Calculated properties

[r2SCAN+SOC] AuHf2 (#139), vanadium at the hafnium position, -0.75% (001) epitaxial strain, dopant fraction 1/18: density of states within about 0.4 eV of the Fermi energy = 0.487 states/eV per atom
[SevenNet-0 (machine-learned potential)] ZrWO4 (Pc): Hill-averaged shear modulus G_H = 43.56 GPa, Young's modulus (Voigt–Reuss–Hill average) = 118.4 GPa, highest Γ-point phonon frequency of the simulation cell = 568.8 1/cm, VRH Poisson's ratio = 0.359, speed of sound (longitudinal, polycrystalline) = 5.042 km/s, speed of sound (shear waves, polycrystal) = 2.362 km/s
[rev-vdW-DF2] SeTeW (#186), sheet, 1-layer: average nearest-neighbour interatomic distance = 2.614 Å, thickness between the outermost atoms = 3.510 Å, lattice constant a = 3.415 Å
[PBEsol+D3(BJ)] BiOS2Sb, sheet (remark: doubtful): CBM depth below vacuum = 3.18 eV
[DFT-r2SCAN] In2MoO6 (001) (#136), 14.4 Å thick layer: CBM depth below vacuum = 3.28 eV
[SCAN] alpha-GeSe (Pnma), sheet, 1 layer: E_vac − E_VBM = 4.63 eV [experiment: GeSe (orthorhombic (GeS-type, Pnma)): ionisation energy 5.47 eV (photoemission)]
[DFT (LDA)] rhombohedral Al4C3 (11-20), 6.7 Å thick layer: E_vac − E_VBM = 4.91 eV
[optB88-vdW] AsGa3Sb2 (#156), neutral copper at an interstitial site, 24-site supercell, all Δμ = 0 relative to the elemental phases (remark: doubtful: it includes the strain energy of another functional's geometry): defect formation enthalpy ΔH_f = 1.90 eV